DFT results

crystal; space group; case; theory; remark; result; experiment
ScAlCl6; R3; -; LAK; doubtful: it includes the strain energy of another functional's geometry; energy relative to the composition-weighted average of ScCl3 and AlCl3 in their R-3 forms 11.03 meV per atom; -
orthorhombic BeZnTe2; Pmc21; (010)-oriented surface, 21.4 Å thick; HSE06; -; calculated band gap E_g 2.55 eV; -
triclinic In7P2As4Sb; P1; neutral V(As) center (site 3 of 4), 42-atom simulation cell, with respect to the elemental phases; r²SCAN; doubtful; energy of formation 2.87 eV; -
hexagonal Ba5Al5Si; P-6m2; -; r2SCAN+D4+SOC; doubtful; DOS near E_F (about ±0.4 eV) 0.391 states/eV per atom; -
trigonal Hf4TaSe10; P-3m1; -; optB88-vdW; -; DOS near E_F (about ±0.4 eV) 0.239 states/eV per atom; -
Ta3MoGa2C2; P3m1; -; AM05; doubtful: it includes the strain energy of another functional's geometry; ΔH_f -0.49 eV/atom; -
cubic HfRu2Ge; Fm-3m; Sb(Ge) center, 1-in-8 replacement; r²SCAN; -; "lattice constant a 6.242 Å; mean dopant-site bond length (CN = 8) 2.728 Å; ΔV_atom/V_atom 1.289 %"; -
monoclinic CaPb2SnTeS3; Pm; -; HSE06; -; calculated band gap E_g 0.83 eV; -
hexagonal Zr4AuSnC2; P-6m2; Pt(Au) center, 1-in-4 replacement; MS-PBEl; doubtful: it includes the strain energy of another functional's geometry; substitutional energy -0.29 eV; -
A15 Cr3Si; -; -; r²SCAN; -; mean atomic volume 11.2 Å³/atom; volume 11.81 Å³/atom (diffraction)
monoclinic In6PAs2Sb3; Cm; neutral As(i) center, supercell of 24 atoms; r²SCAN; -; max. displacement of host atoms 0.787 Å; -
La4N2SSe2; C2/m; -; GAM; doubtful; "average high-frequency dielectric constant 7.492; orientationally averaged refractive index in the long-wavelength limit 2.737"; -
tetragonal BaAg2Zn2; I4/mmm; Hg(Zn) center, 1-in-10 replacement; r²SCAN; -; "lattice constant a 4.828 Å; c lattice constant 10.09 Å; mean dopant-site bond length (CN = 5) 2.940 Å; ΔV_atom/V_atom 1.543 %"; -
tetragonal Nb4N5; I4/m; (100)-oriented surface, 13.7 Å thick; HSE06; -; DOS near E_F (about ±0.2 eV) 0.230 states/eV per atom; -
orthorhombic V4AuSiB2; Amm2; -; HSE06; -; calculated band gap E_g 0.00 eV; -
rhombohedral Ba3W2O9; R-3c; -; r²SCAN; -; mean atomic volume 14.9 Å³/atom; volume 14.77 Å³/atom (diffraction)
orthorhombic CdHg3ZnSe5; Imm2; (100)-oriented surface, 8.5 Å thick; r2SCAN+D4; -; electron affinity χ 4.56 eV; -
orthorhombic Sr5InGe2; Fmmm; Al(In) center, 1-in-4 replacement; HSE06; -; substitutional energy 0.87 eV; -
trigonal Ga3PSb2; P3m1; (11-20)-oriented surface, 4.2 Å thick; GGA-PBEsol; -; "mean distance to the closest neighbouring atom 2.452 Å; film thickness (nucleus to nucleus) 2.931 Å; shortest interatomic contact 2.295 Å"; -
rhombohedral Cu2Cr3TaS8; R-3m; Cd(Cr) center, 1-in-6 replacement; GGA-PBEsol; not the ground state; "DOS near E_F (about ±0.4 eV) 0.356 states/eV per atom; spin polarization P close to the Fermi level 46.94 %; total spin magnetic moment of the cell 13.74 Bohr magnetons; largest local spin magnetic moment μ_spin 2.611 Bohr magnetons"; -
monoclinic TaSn2S4Se2; Cm; -; rVV10; -; mean interlayer distance 5.923 Å; -
Th2NSbO; -; (100) film, about 10 Å thick, with Zr for the outermost Th; HISS; -; work function Φ 3.54 eV; -
tetragonal SrTiNiAs2; I-4m2; -; HSE06; -; mean atomic volume 20.2 Å³/atom; -
cubic Fe7GaN2; Fm-3m; neutral V(Fe) center (12-fold site), supercell of 40 atoms; SCAN+rVV10; doubtful; total spin magnetic moment of the cell 67 Bohr magnetons; -
YbPt3; Pm-3m; -; r²SCAN; -; K_0 182 GPa; -
trigonal Sn3Ge4C; P3m1; (11-20)-oriented surface, 4.0 Å thick; WC; -; DOS near E_F (about ±0.2 eV) 0.495 states/eV per atom; -
Fe5Co2Pd2Ni; P4/mmm; -; GGA-PBEsol; -; K_0 209 GPa; -
rhombohedral La5Y3S8; R-3m; Sr(La) center (site 1 of 3), 1-in-10 replacement; HSE06; -; calculated highest occupied to lowest unoccupied eigenvalue gap 0.000 eV; -
monoclinic W3GaAl3Ge2; C2; -; vdW-DF3-opt1; -; DOS near E_F (about ±0.4 eV) 0.357 states/eV per atom; -
orthorhombic HfZr2Rh2NiAl3; Amm2; -; HSE06; -; calculated band gap E_g 0.00 eV; -
rhombohedral CaZnSbH; R-3m; (11-20)-oriented surface, 4.3 Å thick; r²SCAN; -; ionization energy 4.95 eV; -
tetragonal PtSi; I4/mcm; -; AM05; -; DOS near E_F (about ±0.2 eV) 0.170 states/eV per atom; -